Simulation summary

At the r²SCAN+rVV10 level, cubic magnesium antimonide in Ia-3 shows a volume of 29.2 Å³/atom. Experiment gives Mg3Sb2 (P-3m1) a volume of 26.18 Å³/atom (diffraction).
According to the study of a defect (r²SCAN+rVV10, against HSE06's band edges), a Sb dopant on a Se site (Sb(Se)) in monoclinic silicon diselenide in P21/c has a defect's formation energy in mid-gap, under the growth that favours it of 1.19 eV.
At the r2SCAN level, the (101) surface plane of tetragonal thorium nickel silicide (ThNiSi) in I41md (non-spin-polarized) shows a surface energy of 1.75 J/m2.
According to r²SCANh, chalcopyrite AgGaSe2 in I-42d has a calculated least direct gap of 1.46 eV, a density of 5.62 g/cm³ and an energy above competing phases of -55 meV/atom. In the lab, it shows a band gap of 1.83 eV (direct) and a density of 5.84 g/cm³ (chalcopyrite, X-ray).
According to r²SCAN+rVV10, tetragonal ordered AlSb0.5P0.5 in P-4m2 has a bulk modulus of 71 GPa.
At the r²SCAN+U+rVV10 level, triclinic gadolinium copper oxide (Gd3CuO6) in P-1 shows a bulk modulus of 138 GPa.
According to r2SCAN, tetragonal intermetallic CaCu4Al2 in I4/mmm has an adsorption energy of H2O by r2SCAN of -0.82 eV, an adsorption energy of NH3 by r2SCAN of -0.81 eV and an adsorption energy of H2O less that of NH3 by r2SCAN of -0.014 eV.
According to r2SCAN, hexagonal GaMnPt in P63/mmc has an energy of formation of -0.66 eV/atom.
At the r²SCAN+rVV10 level, Hg2Cd in I4/mmm shows a calculated band gap of 0.00 eV.
At the r²SCAN+rVV10 level, monoclinic sodium mercury selenide (Na4HgSe3) in Cc shows a density of 3.94 g/cm³, an energy above competing phases of 52 meV/atom and a cohesive energy of 2.64 eV/atom.
According to r2SCAN, Sc2InS in R-3m has a shear modulus of 46 GPa and a Young's modulus of 117 GPa.
According to HSE06, monoclinic cesium gallium antimonide (Cs6GaSb3) in P21/m has a net moment of 0.00 μB/atom.
At the r2SCAN level, the (010) surface plane of triclinic C8Hf15N8Pd in P1 shows a surface energy of 1.94 J/m2.
At the r2SCAN level, orthorhombic GeSc3Te2 in Fddd shows a net moment of 0.00 μB/atom.
At the r²SCANh level, cubic silver zinc indium oxide (AgZn7In16O32) in P-43m (remark: the magnetic order is undecided) shows a net moment of 0.02 μB/atom.
According to r²SCAN+rVV10, A15 Mo3Sn has a net moment of 0.00 μB/atom.
According to r2SCAN, a Ne interstitial defect (Ne(i)) in triclinic nickel platinum silicide (Ni7PtSi8) in P-1 (remark: with the framework broken) has a binding energy of one added Ne atom of -5.43 eV.
At the r²SCANh level, orthorhombic Al8In8MgO32Zn7 in Fmm2 shows a volume of 11.4 Å³/atom.
At the r²SCAN+rVV10 level, the (11-20) surface plane of rhombohedral AsGaSZn in R3m (against: ZnS) shows a semilocal ionisation energy of 5.30 eV and a semilocal electron affinity of 3.75 eV.
At the r²SCAN+U level, the (110) surface of MnSiO3 in C2/c shows an ionization energy of 6.12 eV.
According to HSE06, Bi4CrSi5O18 in Pm has a calculated band gap of 3.82 eV.
At the r²SCAN+rVV10 level, orthorhombic GePdS in Pca21 shows a net moment of 0.00 μB/atom.
At the r²SCANh level, CaZn15Ge16O48 in R3 shows a calculated band gap with spin-orbit coupling of 4.30 eV, a density of 6.20 g/cm³ and an energy above competing phases of 28 meV/atom.
According to PBEsol, the (01-12) surface plane of trigonal As2C2TiV3 in P3m1 has a surface energy of 2.14 J/m2.